Computed values

Compound  Symmetry  Theory  Result  measured
ScOsPdAl  F-43m  r2SCAN  calculated band gap 0.00 eV  -
monoclinic caesium oxide  P21/c  r2SCAN+rVV10  average volume per atom 30.9 A^3/atom  Cs2O (R-3m): volume = 33.10 Å³/atom (diffraction)
Li2SrCu2N2  I41/amd  r2SCAN  volumetric mass density 4.53 g/cm3; energy relative to competing phases 2 meV per atom; cohesive energy per atom 3.63 eV per atom  -
tetragonal CsAuI3  I4/mmm  HSE06  net spin moment 0.00 Bohr magnetons per atom  -
MgCl2  Pnma  HSE06  calculated E_g^dir 6.70 eV  MgCl2 (R-3m): band gap = 9.2 eV
monoclinic Fe2O3(OH)  C2/m  r2SCAN+U  maximum local moment m_max 3.91 Bohr magnetons; magnetic polarization J 0.00 T; absolute spin polarisation at the Fermi level 100 %; min(E_non-FM) − E_FM -71 meV per magnetic atom  -
trigonal KFe3TiO7  P312  r2SCAN+U  volumetric mass density 3.80 g/cm3  -
double perovskite La2CuMnO6  -  r2SCAN  E_f -2.70 eV per atom  -